Calculated properties

We ran PET-OMat-S (machine-learned potential) on Sr2Pt2InSi (P4mm) and found that its atomic volume is 26.5 Å³ per atom.
When monoclinic BaNb2O6 (barium metaniobate) (C2/m, No. 12) is calculated with PET-MAD-S 1.6 (machine-learned potential), the atomic volume is 15.7 Å³ per atom. In experiments on BaNb2O6 (P21/c), the volume is 13.86 Å³/atom (diffraction).
When tetragonal Ba2 Ca1 Eu1 Mg2 (I4/mmm, No. 139) is calculated with GGA-PBEsol (remark: not the ground state), the atomic volume is 39.5 Å³ per atom.
We ran rSCAN on rhombohedral ordered Sn2.5Si0.5Pb2 (R3m, No. 160) and found that its atomic volume is 36.2 Å³ per atom.
When Sn2ZrS3Se3 (P3m1) (at 2 GPa) is calculated with BEEF-vdW, the atomic volume is 24.3 Å³ per atom.
When orthorhombic Cd1 Mg2 S1 Se2 (Imm2, No. 44) is calculated with WC, the atomic volume is 25.8 Å³ per atom.
When tetragonal Co2 Mg1 Ta1 (P4/mmm, No. 123) ((001)-plane biaxial strain: -0.8%) is calculated with GGA-PBEsol, the atomic volume is 13.7 Å³ per atom.
We ran GGA-PBEsol on trigonal Cl6 K1 Mg1 P1 (P312, No. 149) ((10-10)-plane biaxial strain: +1.2%) and found that its atomic volume is 27.3 Å³ per atom.
When cubic Mo1 Ti1 V2 (F-43m, No. 216) is calculated with DFT-LDA, the atomic volume is 13.8 Å³ per atom.
When Sc2PdAl3 (R-3m) is calculated with MACE-MPA-0 (machine-learned potential), the atomic volume is 17.7 Å³ per atom.
We ran r²SCAN on tetragonal Ag2 Sc3 Zn1 (P4/mmm, No. 123) and found that its atomic volume is 19.4 Å³ per atom.
We ran GGA-PBEsol on orthorhombic Ba6 Ca1 Sr2 Zn3 (Cmm2, No. 35) (remark: doubtful: it relaxed to a cell whose proportions differ from the given one's by over 8%) and found that its atomic volume is 41.3 Å³ per atom.
We ran r²SCAN on Ca2AlTaO6 (R-3) and found that its atomic volume is 11.1 Å³ per atom.
When tetragonal Ag1 Rh2 Si1 (P4/mmm, No. 123) is calculated with GGA-PBEsol, the atomic volume is 13.8 Å³ per atom.
When monoclinic Al3 As4 Ga1 In2 Sb2 (Cm, No. 8) is calculated with HISS+SOC, the atomic volume is 26.3 Å³ per atom.
When monoclinic ordered Ba0.5Ca0.5AuAs0.25P0.75 (Cm, No. 8) is calculated with r²SCAN, the atomic volume is 23.6 Å³ per atom.
When InGaAlAs3 (P3m1) is calculated with DFT-LDA, the atomic volume is 24.0 Å³ per atom.
We ran GGA-PBEsol on tetragonal ordered Mg0.75Zn0.25O (I-42m, No. 121) and found that its atomic volume is 11.9 Å³ per atom.
When ZnNbF6 (P312) is calculated with MACE-MPA-0 (machine-learned potential), the atomic volume is 14.2 Å³ per atom.
When orthorhombic Al2 As1 In2 N3 (Pmm2, No. 25) is calculated with SevenNet-l3i5 (machine-learned potential) (remark: doubtful: it relaxed to a cell whose proportions differ from the given one's by over 8%), the atomic volume is 15.5 Å³ per atom.
We ran r²SCAN on Ca6AgAuSn4 (I4/mmm) and found that its atomic volume is 26.6 Å³ per atom.
We ran MS2 on hexagonal Ga1 Y1 Zn1 (P6_3mc, No. 186) and found that its atomic volume is 19.6 Å³ per atom.
When SbO2 (C2/m) is calculated with BEEF-vdW, the atomic volume is 16.0 Å³ per atom. Experiment gives SbO2 (Pna21) a volume of 12.81 Å³/atom (diffraction).
We ran SOGGA on tetragonal Al1 Ca1 Mg1 Zn2 (I-4m2, No. 119) ((001)-plane biaxial strain: +0.75%) and found that its atomic volume is 20.3 Å³ per atom.
We ran vdW-DF2 on trigonal Ge2 Si2 Y1 (P-3m1, No. 164) and found that its atomic volume is 22.8 Å³ per atom.
We ran GGA-PBEsol on cubic N1 V8 (Fm-3m, No. 225) and found that its atomic volume is 12.5 Å³ per atom.
We ran HSE on tetragonal Ga1 Li1 S4 Zn2 (I-42m, No. 121) (pressurized to 15 GPa) and found that its atomic volume is 16.8 Å³ per atom.
When tetragonal Ir1 Mo2 Rh1 (P4/mmm, No. 123) ((001)-plane biaxial strain: +0.8%) is calculated with r²SCAN, the atomic volume is 14.8 Å³ per atom.
When trigonal C4 Mo7 Nb1 (P3m1, No. 156) is calculated with SG4, the atomic volume is 12.4 Å³ per atom.
We ran GGA-PBEsol on Pt2CuB (P-3m1) and found that its atomic volume is 12.9 Å³ per atom.
We ran rev-vdW-DF2 on rhombohedral graphite (C) (R-3m) (at 4 GPa) and found that its atomic volume is 8.1 Å³ per atom. When C (R-3m) at ambient pressure is measured, the volume is 8.74 Å³/atom (diffraction).
We ran GGA-PBEsol on wurtzite aluminum arsenide and found that its atomic volume is 22.9 Å³ per atom. Measurements on AlAs (F-43m) find a volume of 22.67 Å³/atom (diffraction).